Simulation summary

crystal & symmetry & method & result & experimental value \\
\hline
MoPt2-type VPt2 & Immm & MS2 & lattice parameter along the a axis 2.707 Å; cell parameter along the b axis 3.835 Å; cell parameter along the c axis 8.256 Å & a = 2.73, b = 3.8, c = 8.323 Å (diffraction, on the paper's own axes) \\
OsO4 & C2/c & GGA-PBEsol & lattice parameter along the a axis 9.718 Å; cell parameter along the b axis 4.696 Å; cell parameter along the c axis 8.822 Å; interaxial angle β 116.32 degrees & - \\
C15 LuRh2 & Fd-3m & vdW-DF-cx & lattice parameter along the a axis 7.380 Å & a = 7.422 Å (diffraction) \\
GdSi & Pnma, No. 62 & optB86b-vdW & lattice parameter along the a axis 7.985 Å; cell parameter along the b axis 3.849 Å; cell parameter along the c axis 5.736 Å & a = 7.973, b = 3.858, c = 5.753 Å (diffraction, on the paper's own axes) \\
perovskite EuMnO3 & - & RPBE & lattice parameter along the a axis 5.532 Å; cell parameter along the b axis 7.769 Å; cell parameter along the c axis 5.475 Å & a = 5.866, b = 7.448, c = 5.34 Å (diffraction, on the paper's own axes) \\
red bronze KMo3O9 & C2/m & GGA-PBE & lattice parameter along the a axis 15.515 Å; cell parameter along the b axis 7.696 Å; cell parameter along the c axis 6.475 Å; interaxial angle β 92.62 degrees & - \\
IrSi3 & P63mc, No. 186 & LAK & lattice parameter along the a axis 4.725 Å; cell parameter along the c axis 6.466 Å & a = 4.35, c = 6.63 Å (hexagonal) \\
antiferroelectric KCN & - & r2SCANh & lattice parameter along the a axis 4.198 Å; cell parameter along the b axis 6.078 Å; cell parameter along the c axis 5.292 Å & a = 4.192 Å (5 K, neutron powder diffraction, on the paper's own axes) \\
HoAu2 & I4/mmm, No. 139 & r²SCAN & lattice parameter along the a axis 3.703 Å; cell parameter along the c axis 8.958 Å & a = 3.677, c = 8.942 Å (diffraction) \\
Ca2Fe2O5 & Pnma, No. 62 & revPBE+D3 & lattice parameter along the a axis 5.453 Å; cell parameter along the b axis 14.740 Å; cell parameter along the c axis 5.556 Å & a = 5.39, b = 14.68, c = 5.64 Å (diffraction, on the paper's own axes) \\
Pd2MnSn & Fm-3m & HSE & lattice parameter along the a axis 6.422 Å & a = 6.383 Å (diffraction) \\
alpha-ThC2 & C2/c, No. 15 & GGA-PBEsol & lattice parameter along the a axis 6.649 Å; cell parameter along the b axis 4.220 Å; cell parameter along the c axis 6.648 Å; interaxial angle β 103.84 degrees & a = 6.691, b = 4.231, c = 6.744 Å (monoclinic C2/c, powder, on the paper's own axes) \\
chalcopyrite CuAlS2 & I-42d, No. 122 & rev-vdW-DF2 & lattice parameter along the a axis 5.311 Å; cell parameter along the c axis 10.514 Å & a = 5.323, c = 10.44 Å (chalcopyrite, 298 K) \\
AuCu3-type TmPt3 & - & BLYP & lattice parameter along the a axis 4.171 Å & a = 4.04 Å (diffraction) \\
chalcopyrite CuGaTe2 & - & AM05 & lattice parameter along the a axis 6.003 Å; cell parameter along the c axis 11.987 Å & a = 6.019, c = 11.931 Å (polycrystal, 99% dense, powder XRD) \\
Ta5Ge3 & I4/mcm, No. 140 & HSEsol & lattice parameter along the a axis 6.575 Å; cell parameter along the c axis 11.939 Å & a = 6.6, c = 12.01 Å (α, tetragonal) \\
CaZn2P2 & P-3m1, No. 164 & r²SCAN & lattice parameter along the a axis 4.012 Å; cell parameter along the c axis 6.811 Å & a = 4.038, c = 6.836 Å (trigonal P-3m1 Zintl phase, powder X-ray diffraction refinement) \\
CsCl-type ZrRu & - & vdW-DF3-opt2 & lattice parameter along the a axis 3.249 Å & a = 3.25 Å (CsCl type) \\
hydrophilite (CaCl2) & - & HSEsol & lattice parameter along the a axis 6.201 Å; cell parameter along the b axis 6.429 Å; cell parameter along the c axis 4.135 Å & a = 6.24, c = 4.2 Å (on the paper's own axes) \\
K2Mg(CO3)2 & R-3m, No. 166 & BLYP & lattice parameter along the a axis 5.232 Å; cell parameter along the c axis 18.165 Å & a = 5.155, c = 17.31 Å (298 K, synchrotron powder XRD) \\
1T-ZrSe2 & P-3m1, No. 164 & SCAN & lattice parameter along the a axis 3.804 Å; cell parameter along the c axis 6.361 Å & a = 3.774 Å (CdI2 type) \\
ZrSeS & P3m1, No. 156 & GGA-PBE & lattice parameter along the a axis 3.742 Å; cell parameter along the c axis 6.861 Å & - \\
ZrIrSn & P-62c, No. 190 & HSE & lattice parameter along the a axis 7.326 Å; cell parameter along the c axis 7.349 Å & a = 7.321, c = 7.322 Å (single crystal, single-crystal X-ray diffraction) \\
CsGdZnTe3 & Cmcm, No. 63 & RPBE & lattice parameter along the a axis 4.555 Å; cell parameter along the b axis 17.919 Å; cell parameter along the c axis 12.053 Å & a = 4.416, b = 16.715, c = 11.699 Å (153 K, diffraction, on the paper's own axes) \\
tetragonal ZnF2 & - & r2SCAN+rVV10 & lattice parameter along the a axis 4.681 Å; cell parameter along the c axis 3.122 Å & a = 4.72, c = 3.14 Å (rutile) \\
WTe2 & Pmn21, No. 31 & revTPSS & lattice parameter along the a axis 3.439 Å; cell parameter along the b axis 6.254 Å; cell parameter along the c axis 14.706 Å & a = 3.496, b = 6.282, c = 14.073 Å (orthorhombic Td, earlier experimental lattice parameter, on the paper's own axes) \\
Ruddlesden–Popper Sr3Ti2O7 & I4/mmm & revPBE+D3 & lattice parameter along the a axis 3.906 Å; cell parameter along the c axis 20.325 Å & a = 3.901, c = 20.339 Å (Rietveld refinement of powder X-ray diffraction) \\
CdSb & Pbca, No. 61 & BLYP & lattice parameter along the a axis 6.892 Å; cell parameter along the b axis 8.568 Å; cell parameter along the c axis 8.967 Å & a = 6.47 Å (300 K, on the paper's own axes) \\
NaBO2 & R-3c, No. 167 & PBE+D3 & lattice parameter along the a axis 11.922 Å; cell parameter along the c axis 6.346 Å & a = 11.925, c = 6.439 Å (X-ray diffraction) \\
CaB6 & Pm-3m & revTPSS & lattice parameter along the a axis 4.131 Å & a = 4.15 Å (CaB6 type (D21)) \\
In6S7 & P21/m, No. 11 & HSE & lattice parameter along the a axis 9.159 Å; cell parameter along the b axis 3.907 Å; cell parameter along the c axis 17.465 Å; interaxial angle β 102.25 degrees & a = 9.088 Å (on the paper's own axes) \\
BaFe2Se3 & Pnma & rVV10 & lattice parameter along the a axis 11.840 Å; cell parameter along the b axis 5.396 Å; cell parameter along the c axis 9.218 Å & a = 12, b = 5.471, c = 9.216 Å (300 K, diffraction, on the paper's own axes) \\